| formula | symmetry | case | theory | remark | electron affinity (EA) [eV] | measured |
|---|---|---|---|---|---|---|
| Ga3P2As | I-4m2 | (100) surface, 5.8 Å film | DFT-PBEsol | - | 5.02 | - |
| ordered Sn0.5Ge0.5Te | Cm | (010)-oriented surface, t_film = 8.6 Å | DFT-PBEsol | - | 4.06 | - |
| ordered In0.4Al0.6As | Imm2 | (100)-oriented surface, t_film = 8.3 Å | MS2 | - | 4.09 | - |
| BN | Fmm2 | sheet, 2 layers | DFT-PBE | - | 1.63 | BN (cubic, F-43m): electron affinity = -0.3 eV |
| wurtzite BP | P63mc | (10-10) surface, 8.3 Å film | DFT (r2SCAN) | - | 4.42 | - |
| Ge2Si3 | C2/m | (110) surface, 7.7 Å film, hydrogen-capped | TPSS | - | 3.34 | - |
| wurtzite MgTe | P63mc | (10-10) surface, 11.9 Å film | DFT-PBE | - | 3.32 | - |
| Ba3SrF4I4 | - | sheet | PBE+D3(BJ) | doubtful | 2.54 | - |
| WMoS4 | Pm | sheet, 2 layers | PBE+D3(BJ) | doubtful | 4.16 | - |
| BAl2As2Sb | Imm2 | (100)-oriented surface, t_film = 3.9 Å | PBE+D3(BJ) | - | 3.80 | - |
| HfTiO4 | P2/c | (001) surface, 10.3 Å film | HSEsol | - | 3.36 | - |
| CdZnO2 | P3m1 | (11-20) surface, 5.1 Å film | DFT-PBEsol | - | 4.73 | - |
| In3P2As | P3m1 | (11-20) surface, 6.3 Å film | DFT-PBEsol | - | 4.63 | - |
| GaAl2P3 | I-4m2 | (100)-oriented surface, t_film = 5.8 Å | HSE06@PBE | - | 4.87 | - |
| zinc blende cadmium oxide | - | (110)-oriented surface, t_film = 7.3 Å | DFT-PBE | - | 5.05 | - |
| rock salt sodium bromide | Fm-3m | (110)-oriented surface, t_film = 10.6 Å | PBE+D4 | - | 2.28 | NaBr (Fm-3m): electron affinity = 0.4 eV (experimental parameter quoted from the review by Poole et al.) |